Simulation summary

PBEsol gives CGa2S (11-20) (No. 160) (10.5 Å slab) an ionization potential of 5.10 eV.

PBEsol gives O2PbZn (010) (No. 11) (12.9 Å slab) (remark: doubtful: the cells may differ in a second way, such as a distortion that only some of them made, so their differences needn't come from the stated change) an ionization potential of 4.95 eV.

PBE predicts that a (001) film of OsSe2 (about 9 Å thick, with S for the outermost Se) has an ionization potential of 4.92 eV.

HSEsol predicts that a sheet of SnBiSbTe4 (R3m) (2 layers) (remark: doubtful) has an ionization potential of 5.15 eV.

revPBE predicts that a neutral O vacancy in a sheet of LiOH (24-atom cell) (remark: doubtful) has an ionization potential of 4.86 eV.

LDA predicts that HfO6Sr2Zr (100) (No. 87) (11.5 Å slab) has an ionization potential of 5.99 eV.

PBE+D3(BJ) gives an atomically thin sheet of beta-InSe (3L) an ionization potential of 5.51 eV.

PW91 predicts that an atomically thin sheet of HfS4Sn (No. 12) (2L) has an ionization potential of 6.56 eV.

LDA gives an atomically thin sheet of alpha-OPb (No. 129) (5L) an ionization potential of 4.43 eV.

HSE06@PBE predicts that a (100) slab of ordered GaP0.5As0.5 (thickness ≈ 8 Å, indexed as {11-20} in the underlying hexagonal cell) has an ionization potential of 5.73 eV.

PBE+D3(BJ) predicts that an atomically thin sheet of ordered InSe0.5S0.5 (No. 8) (1 layer thick) (remark: doubtful) has an ionization potential of 6.22 eV.

PBEsol predicts that AlB3Ga2N6 (010) (No. 8) (12.9 Å slab) (remark: doubtful: the cells may differ in a second way, such as a distortion that only some of them made, so their differences needn't come from the stated change) has an ionization potential of 4.92 eV.

LDA gives a sheet of ZrSnS4 (C2/m) (1 layer) an ionization potential of 6.67 eV.

PBEsol gives AlBN2 (010) (No. 31) (20.2 Å slab) an ionization potential of 4.69 eV.

PBE0@PBE predicts that an atomically thin sheet of orthorhombic GeS (No. 62) (1 layer thick) has an ionization potential of 5.66 eV. As measured, GeS (orthorhombic (GeS-type, Pnma)) has an ionisation energy of 5.7 eV (photoemission).

PBE+D3(BJ) predicts that antifluorite K2O (110) (11.2 Å slab) has an ionization potential of 2.52 eV.

HSE06@PBE predicts that beta-GaN (110) (15.9 Å slab) has an ionization potential of 6.63 eV. In experiments on GaN (P63mc), the ionisation energy is 7.5 eV (p-type; sum of electron affinity and band gap).

PBE predicts that the (001) surface of LiMgN (Pnma) (7.5 Å film) has an ionization potential of 2.79 eV.

r2SCAN predicts that the (10-10) surface of 2H-SiC (P63mc) (10.7 Å film, hydrogen-capped) has an ionization potential of 5.14 eV.

r2SCAN+D3(BJ) gives ordered Sc0.5In0.5N (11-20) (No. 166) (11.5 Å slab) an ionization potential of 4.19 eV.

PBE+D3 gives rock salt BrNa (001) (No. 225) (11.8 Å slab) an ionization potential of 6.38 eV.

r2SCAN+D4 predicts that CdO3Zn2 (100) (No. 36) (5.1 Å slab) has an ionization potential of 6.61 eV.

rev-vdW-DF2 predicts that the (11-20) surface of Zn2SSe (R3m) (7.9 Å film) has an ionization potential of 6.06 eV.

HSE06 gives a (001) film of CsCl (about 14 Å thick, with Tl for the outermost Cs) an ionization potential of 6.83 eV.